Computed values

| Compound | Symmetry | Case | Functional | Remark | Result | observed |
|---|---|---|---|---|---|---|
| As4Se3O4 | Amm2, No. 38 | - | HSE03 | - | theoretical band gap Eg 0.00 eV | - |
| Sc2PbTiO6 | R3 | +3.6% biaxial strain in the (0001) plane | AM05 | - | mean electronic dielectric constant ε∞ 6.196; n_avg (long-wavelength limit, mean over directions) 2.489; extraordinary minus ordinary refractive index -0.139 | - |
| TiHfW2N4 | Pmm2, No. 25 | - | GGA-PBEsol | - | total magnetic moment per atom 0.03 μB/atom | - |
| MnFeAl3 | Cmcm, No. 63 | - | GGA-PBEsol | - | total magnetic moment per atom 0.33 μB/atom | - |
| Ag2InBS4 | I-4, No. 82 | +1% isotropic strain within the (001) plane | r²SCAN | - | softest optical mode frequency at q = 0 (negative if unstable) 27.31 cm^-1; mean electronic dielectric constant ε∞ 6.802; n_avg (long-wavelength limit, mean over directions) 2.608 | - |
| WMoO6 | R3m, No. 160 | - | AM05 | doubtful | directionally averaged hole effective mass (harmonic mean) 1.728 m0 | - |
| Cu3Au-type ZrPt3 | - | -1.5% isotropic strain within the (001) plane | r²SCAN+rVV10 | - | cell volume per atom 15.9 A^3/atom | unstrained ZrPt3 (Pm-3m): volume 15.88 Å³/atom (diffraction) |
| Ba4TeO3 | Pm-3m, No. 221 | - | GW (G0W0@r²SCAN) | - | theoretical band gap Eg 2.46 eV | - |
| ZrRhPdAu | Pmmm, No. 47 | - | GGA-PBEsol | - | bulk modulus K 206 GPa | - |
| AgSnGaF6 | P312 | at 10 GPa | r²SCAN | - | volume strain εV -13.09 % | - |
| Pt4TiGa3Ge4 | P-43m, No. 215 | - | GGA-PBEsol | - | density of states N(E) averaged over approximately EF ± 0.4 eV 0.367 states/eV per atom | - |
| Mo3SnS7Te | P3m1, No. 156 | - | r²SCAN+D3(BJ) | - | unit-cell parameter a 3.317 Å; unit-cell edge length c 24.97 Å; crystal density 5.295 g/cm3; ⟨dNN⟩ 2.477 Å; shortest Te–X distance (X in the first shell) 2.704 Å; maximum first-shell bond length around tellurium 2.704 Å | - |
| SiH3Br | Cmc21 | - | HSE06+D3 | without LO-TO splitting | ω_max(Γ) 2289 cm^-1 | - |
| W2CuGa | Pmmm, No. 47 | - | r²SCAN | - | theoretical band gap Eg 0.00 eV | - |
| Sr2IrCd | Cm | +2.25% biaxial strain in the (001) plane | GGA-PBEsol | - | unit-cell parameter a 8.126 Å; lattice parameter b 4.684 Å; unit-cell edge length c 7.765 Å; crystal density 5.751 g/cm3; ⟨dNN⟩ 2.986 Å; shortest Ir–X distance (X in the first shell) 2.707 Å | - |
| ZnHgSeTe | P3m1 | +3% biaxial strain in the (001) plane | HSE | - | theoretical smallest valence-to-conduction band gap at the same k-point 0.259 eV | - |
| AlVO4 | Cmcm, No. 63 | - | r²SCAN | - | unit-cell parameter a 5.497 Å; lattice parameter b 8.065 Å; unit-cell edge length c 5.822 Å; crystal density 3.652 g/cm3; ⟨dNN⟩ 1.735 Å | - |
| BeZnGe2N4 | I-4, No. 82 | under 3 GPa pressure | r²SCAN | - | cell volume per atom 10.1 A^3/atom | - |
| LiO8 | F222, No. 22 | - | GGA-PBEsol | - | density of states N(E) averaged over approximately EF ± 0.2 eV 0.285 states/eV per atom | - |
| tetragonal YC2 | - | +2% axial strain in the [110] direction | GGA-PBEsol | - | softest optical mode frequency at q = 0 (negative if unstable) 302.3 cm^-1 | - |
| In2O3 | P63/mmc | at 2 GPa | LC-ωPBE+SOC | - | theoretical smallest valence-to-conduction band gap at the same k-point 8.250 eV | In2O3 (cubic, Ia-3) at ambient pressure: band gap 2.8 eV (direct) |
| L12 VIr3 | - | under 9 GPa pressure | r²SCAN | - | cell volume per atom 13.5 A^3/atom | VIr3 (Pm-3m) at ambient pressure: volume 13.83 Å³/atom (diffraction) |
| RbAgF2 | R-3m | - | LDA | - | electron effective mass 0.89 m0 | - |
| Rh5Pt | P4/mmm | on the lattice of Pd5Pt | r²SCAN | - | density of states N(E) averaged over approximately EF ± 0.2 eV 1.524 states/eV per atom | - |